## monoclinic WGdO4Cl (space group C2/m, #12)
r²SCAN results
volume: 17.9 Å³ per atom

## tetragonal Cd4La (space group I4/mmm, #139)
r²SCAN results
volume: 24.7 Å³ per atom

## trigonal Zr2Ge2N5 (space group P-3m1, #164)
r²SCAN results
volume: 12.2 Å³ per atom

## 1T-titanium ditelluride
GGA-PBE results
volume: 28.6 Å³ per atom
experimental value: volume 26.76 Å³/atom (diffraction)

## Mn3B10 (space group P-1)
r²SCAN results
volume: 7.4 Å³ per atom

## cubic Pd3O4 (space group Pm-3n, #223)
r²SCAN results
volume: 12.3 Å³ per atom

## hexagonal AlZnY (space group P6_3/mmc, #194)
r²SCAN results
volume: 20.7 Å³ per atom

## tetragonal NaSb (space group I4_1/acd, #142)
HSE results
volume: 30.0 Å³ per atom
experimental value: NaSb (P21/c): volume 29.80 Å³/atom (diffraction)

## YHfTaO6 (space group P-1)
r²SCAN results
volume: 11.9 Å³ per atom

## orthorhombic BeBH5 (space group I2_12_12_1, #24)
GGA-PBE results
volume: 8.9 Å³ per atom

## rhombohedral Mn3CuSe4 (space group R3m, #160)
r²SCAN results
volume: 19.8 Å³ per atom

## Gd2AuAl6Si4 (space group R-3m)
GGA-PBE results
volume: 20.0 Å³ per atom
experimental value: volume 19.58 Å³/atom (293 K, diffraction)

## monoclinic Lu2Pm4O9 (space group Cm, #8)
r²SCAN results
volume: 14.5 Å³ per atom

## orthorhombic Cu2Ca (space group Imma, #74)
GGA-PBE results
volume: 18.8 Å³ per atom

## hexagonal PbTh (space group P6_3/mmc, #194)
r²SCAN results
volume: 35.3 Å³ per atom
experimental value: PbTh (I41/amd): volume 29.15 Å³/atom (diffraction)

## KCo2S3 (space group Cmcm)
r²SCAN results
volume: 22.1 Å³ per atom

## LaMgAg2 (space group Fm-3m)
r²SCAN results
volume: 23.6 Å³ per atom

## LiSrAs (space group Pnma)
GGA-PBE results
volume: 23.5 Å³ per atom
experimental value: volume 23.13 Å³/atom (295 K, diffraction)

## rhombohedral strontium hafnate (space group R-3, #148)
r²SCAN results
volume: 14.8 Å³ per atom

## orthorhombic HgBaO2 (space group Pnnm, #58)
HSEsol results
volume: 20.4 Å³ per atom
experimental value: HgBaO2 (P6322): volume 20.59 Å³/atom (diffraction)

## cubic MnNiAc2O6 (space group Fm-3m, #225)
r²SCAN+U results
volume: 12.1 Å³ per atom

## orthorhombic Hf2NaN3 (space group Cmc2_1, #36)
r²SCAN results
volume: 15.8 Å³ per atom

## rhombohedral SnPtSe (space group R3, #146)
GGA-PBE results
volume: 21.5 Å³ per atom

## orthorhombic barium bismuthate (space group Imma, #74)
r²SCAN results
volume: 16.6 Å³ per atom
experimental value: BaBiO3 (C2/m): volume 16.51 Å³/atom (diffraction)

## monoclinic W2GdLiB6 (space group Pm, #6)
r²SCAN results
volume: 11.0 Å³ per atom

## monoclinic Sr(OH)2·H2O (space group Cm, #8)
r²SCAN+rVV10 results
volume: 9.8 Å³ per atom

## rhombohedral lead hafnate (space group R3c, #161)
HSE results
volume: 14.4 Å³ per atom
experimental value: PbHfO3 (Pbam): volume 13.97 Å³/atom (diffraction)

## tetragonal Ti4LaSr2NaO12 (space group P-42m, #111)
r²SCANh results
volume: 11.6 Å³ per atom

## orthorhombic tantalum oxynitride (space group Pmn2_1, #31)
r²SCAN results
volume: 11.8 Å³ per atom
experimental value: TaON (P21/c): volume 10.76 Å³/atom (diffraction)

## alpha-CdSO4 (space group Pmn21)
GGA-PBE results
volume: 13.1 Å³ per atom
experimental value: volume 12.12 Å³/atom (diffraction)

## orthorhombic Cr3K2F9 (space group Amm2, #38)
r²SCAN+U results
volume: 14.4 Å³ per atom

## PaPtTl (space group F-43m)
GGA-PBEsol results
volume: 24.3 Å³ per atom